First-principles data

Cu2PbSnSe5 in P3m1
functional: rev-vdW-DF2
N(E) within ~0.2 eV of EF: 0.635 states/eV per atom

anatase HfO2, under 9 GPa pressure
functional: WC
average volume per atom: 13.2 A^3/atom
expt.: HfO2 (P21/c) at ambient pressure: volume = 11.53 Å³/atom (diffraction)

ordered Ta1.5Nb0.5O5 in Amm2, uniaxial strain ∥ [100]: +1.5%, transverse dimensions constant
functional: DFT-PBEsol
remark: doubtful
harmonic average of the effective mass of holes over crystal directions: 7.603 m₀

GeSi2N4 in Pm, under 10 GPa pressure
functional: DFT-PBEsol
average volume per atom: 10.6 A^3/atom